Computed values

* Co₅PtPd₂ in Cmmm: EAM (force field) incompressibility 202 GPa
* Cs in Im-3m: MACE-MPA-0 (machine-learned potential) volume per atom 138.7 Å³ per atom; vs lab value: volume 110.45 Å³/atom (5 K, diffraction)
* ZrMgK₂Se₃S in C2/m, C2/m order with 44% unlike pairs: r2SCAN formation enthalpy -1.59 eV per atom
* AlAg₄ in R-3m: PBEsol density 9.268 g/cm³, mean distance to the closest neighbouring atom 2.790 angstrom, a-axis lattice constant 2.887 angstrom, c-axis lattice parameter 34.14 angstrom, average Al-site bond length (12 nearest neighbors) 2.813 angstrom
* ordered CdHf₀.₅Ti₀.₅O₃ in R3, -1.5% uniaxial strain along [0001]: r2SCAN average electron effective mass 1.08 mₑ
* ordered W₀.₇₅Mo₀.₂₅Se₁.₅Te₀.₅ in Pmm2, +4.5% shear strain between [010] and [001]: r2SCAN+D3(BJ) average electron effective mass 0.59 mₑ
* Al₈Cu₄Np in I4/mmm, +4.5% biaxial strain in the (001) plane: LDA calculated band gap Eg 0.00 eV
* ordered CsCaP₀.₅As₀.₅ in P4mm: MACE-MPA-0 (machine-learned potential) modulus of rigidity (Hill average) 11.42 GPa, E_VRH 29.54 GPa, C11 49.43 GPa, C12 11.24 GPa, C13 17.80 GPa, C33 27.17 GPa
* AgCuCo₆ in Pmm2, at 2.5 GPa: EAM (force field) volume per atom 11.9 Å³ per atom
* Ga₂HgMnSr in P4/mmm: SevenNet-0 (machine-learned potential) modulus of rigidity (Hill average) 11.72 GPa, E_VRH 32.37 GPa, C11 92.42 GPa, C12 32.33 GPa, C13 22.55 GPa, C33 73.94 GPa
* GeAsS₃ in C2/m: HSE06 optical absorption threshold at 10 per micron 2.754 eV, R(589 nm) 29.31 %, refractive index at 589 nm 3.361, refractive index at 193 nm 1.842, imaginary refractive index (193 nm) 2.053; vs lab value: GeAsS3 (amorphous): refractive index 2.393 (film, at 632.8 nm, before light exposure)
* Ga₂Lu₆N in Fm-3m: r2SCAN density 10.26 g/cm³, mean distance to the closest neighbouring atom 2.495 angstrom, a-axis lattice constant 9.200 angstrom, d_avg (Lu site to first-shell neighbours) 2.279 angstrom
* Sc₂BaTe₄O₁₂ in P-1: r2SCAN median of the optical transition energies 7.770 eV
* C2H4N2O2 in P21/c: rVV10 volume per atom 8.8 Å³ per atom; vs lab value: volume 8.97 Å³/atom (100 K, diffraction)
* C₂H₄Bi₄ in Cc: MGGAC (remark: doubtful) harmonic average of the effective mass of holes over crystal directions 0.651 mₑ
* Mn₅B₆ in Cmmm, no spin: HSE06 volume per atom 7.6 Å³ per atom
* BiInRbH in P3m1: rev-vdW-DF2 modulus of rigidity (Hill average) 11.62 GPa, E_VRH 29.02 GPa, C11 49.66 GPa, C12 17.76 GPa, C13 10.48 GPa, C33 19.06 GPa
* matlockite-type CaFCl, -2.4% biaxial strain in the (001) plane: HSE06 (remark: without LO-TO splitting) highest Γ-point phonon frequency 359 cm^-1
* Nb, +1.6% biaxial strain in the (110) plane: AM05 calculated band gap Eg 0.00 eV; vs lab value: unstrained Nb (Im-3m): band gap 0 eV (a metal, no gap)
* Sn₂TaS₂Se₄ in C2/m, +0.75% shear strain between [010] and [100]: HSE06+D3(BJ) D(E) averaged from about 0.2 eV below to about 0.2 eV above EF 0.106 states/eV per atom
* HfSc₂CdO₆ in P-6m2: LDA D(E) averaged from about 0.2 eV below to about 0.2 eV above EF 0.104 states/eV per atom
* Sn₂SrTe₃ in Immm: LDA formation enthalpy -0.73 eV per atom
* Cs₂SbF₆ in Fm-3m: mBEEF (remark: doubtful: the average over energy may be far from the value at the Fermi level itself, and can even change the other way) D(E) averaged from about 0.2 eV below to about 0.2 eV above EF 0.521 states/eV per atom
* Cu₂SO₄ in P2/c: rev-vdW-DF2 average electron effective mass 0.69 mₑ
* ZrPtSe₃Te in Pm, -0.75% uniaxial strain along [001]: r2SCAN+rVV10 D(E) averaged from about 0.2 eV below to about 0.2 eV above EF 0.119 states/eV per atom, strain energy 0.378 meV per atom, uniaxial tensile stress (negative in compression) -0.638 GPa
* Sn₂CuAg₃ in Amm2: SevenNet-l3i5 (machine-learned potential) (remark: without LO-TO splitting) highest Γ-point phonon frequency 135 cm^-1
* PtSnTe₄ in C2/m: rev-vdW-DF2 volume per atom 28.9 Å³ per atom
* Hf₅S₄ in I4/m: r2SCAN+SOC (remark: doubtful) D(E) averaged from about 0.2 eV below to about 0.2 eV above EF 0.434 states/eV per atom
* Al₃ZnNb₂ in R-3m: r2SCAN C33 326.6 GPa, C44 116.0 GPa, Voigt-Reuss-Hill Poisson ratio ν_VRH 0.199, polycrystalline P-wave velocity 7.186 km s⁻¹, transverse wave speed cT in a polycrystalline solid 4.405 km s⁻¹, elastic Debye temperature θD 581.8 K
* WSi in P2₁3, +1.5% uniaxial strain along [111]: r2SCAN D(E) averaged from about 0.2 eV below to about 0.2 eV above EF 0.550 states/eV per atom, strain energy 3.517 meV per atom, uniaxial tensile stress (negative in compression) 5.232 GPa
* Sc₆S₂Se₂Te₅ in C2/m, at 0.5 GPa: HSE06+D3 volumetric strain -2.151 %
* ScSbS in P4/nmm: HSE12 (remark: doubtful) calculated band gap Eg 0.40 eV